DFT results

We ran BEEF-vdW on BaPd$_2$Au (R$\bar{3}$m) and found that its formation energy is -0.56 eV per atom.
Experimentally, unstrained LaScO3 (Pnma) has a band gap of 6.0 eV (onset of optical conductivity). We ran HSE06 hybrid DFT on LaScO$_3$ (lanthanum scandate) (P$\bar{6}$m2) (on the lattice of LaYO3) and found that its calculated smallest direct gap is 3.216 eV.
When Ti$_4$GaSi (I422) is calculated with HISS, the density of states within about 0.2 eV of the Fermi level is 0.430 states/eV per atom.
We ran optB88-vdW on SrFe$_2$C$_2$ (I4/mmm) and found that its density of states within about 0.2 eV of the Fermi level is 0.589 states/eV per atom.
When Cd$_3$ZnSe$_4$ (Cm) is calculated with N12, the formation energy is -0.55 eV per atom.
We ran r2SCAN+D3(BJ) on C$_2$I$_4$S$_2$ (P2$_1$/c) and found that its mean electronic relative permittivity is 5.163 and its long-wavelength refractive index (mean over directions) is 2.272.
We ran r2SCAN meta-GGA on Sc$_4$AsS$_3$ (I4/mmm) and found that its density of states within about 0.4 eV of the Fermi level is 0.470 states/eV per atom.
When Cs2GaCl5 (I4mm) is calculated with HSE06 hybrid DFT (remark: doubtful), the hole mass (harmonic mean over directions) is 2.882 m_e.
We ran HSE06 hybrid DFT on CdZn$_2$S$_2$Se (C222) (+0.5% biaxial strain in the (001) plane) and found that its longest distance from Cd to its first shell of neighbours is 2.576 Å and its strain normal to the (001) plane is -0.418 %.
We ran PET-OMAD-S (machine-learned potential) on CaCd$_3$F$_8$ (Pm$\bar{3}$m) and found that its transverse speed of sound in a polycrystal is 2.356 km/s and its elastic Debye temperature is 335.0 K.
When Ga$_2$TeS (P$\bar{3}$m1) (+4.5% shear strain between [1-100] and [0001]) is calculated with rVV10, the energy relative to the unstrained cell is 1.529 meV/atom and the shear stress is 0.292 GPa.
We ran r2SCAN+SOC on Co$_4$Ni$_4$AsP$_3$ (I4mm) (at 5 GPa) and found that its density of states within about 0.4 eV of the Fermi level is 0.340 states/eV per atom.
When HfZrO$_4$ (HZO) (P2$_1$/m) is calculated with r2SCAN meta-GGA, the mean distance from the Zr site to its 7 nearest neighbours is 2.167 Å.
As measured, CaBr2 (Pnnm) has a formation enthalpy of -2.332 eV/atom. We ran RPA@r2SCAN on CaBr2 (Fm-3m) and found that its formation energy is -2.34 eV per atom.
When Mg$_4$ZnS$_5$ (R3m) (on the lattice of Mg4ZnSe5) is calculated with DD-RSH-CAM+SOC, the calculated smallest direct gap is 4.121 eV.
We ran r2SCAN meta-GGA on BaCu$_2$Sn (R$\bar{3}$m) (on the lattice of BaAu2Sn) and found that its mean distance to the nearest neighbour is 2.860 Å and its mean distance from the Cu site to its 10 nearest neighbours is 3.111 Å.
When Li$_7$TaO$_6$ (R3) is calculated with DD-RSH-CAM, the calculated band gap is 8.04 eV.
When Pb$_3$GeS$_4$ (R$\bar{3}$m) is calculated with r2SCAN meta-GGA (remark: doubtful), the hole mass (harmonic mean over directions) is 0.122 m_e.
Experimentally, Ca3GeO (Pm-3m) at ambient pressure has a volume of 21.14 Å³/atom (diffraction). When cubic inverse perovskite Ca$_3$GeO (at 8 GPa) is calculated with MACE-MPA-0 (machine-learned potential), the volume is 19.5 Å³ per atom.
When NaAlSnTeSe$_3$ (P1) (at 4 GPa) is calculated with PET-OMat-S (machine-learned potential), the volume is 27.2 Å³ per atom.
When MgBiSbF$_{12}$ (P1) (+3% biaxial strain in the (001) plane) is calculated with HSE06+D3(BJ), the lowest optical phonon at the zone centre (negative if imaginary) is 65.23 cm⁻¹.
We ran MACE-MPA-0 (machine-learned potential) on BaCuSi$_2$P$_3$ (P2$_1$/m) and found that its volume is 21.9 Å³ per atom.
When InAl$_5$P$_4$Bi$_2$ (P3m1) is calculated with r2SCAN meta-GGA, the volume is 24.6 Å³ per atom.
We ran DFT (PBEsol) on orthorhombic magnesium silicon nitride (-1.2% uniaxial strain along [100]) and found that its volume is 10.6 Å³ per atom.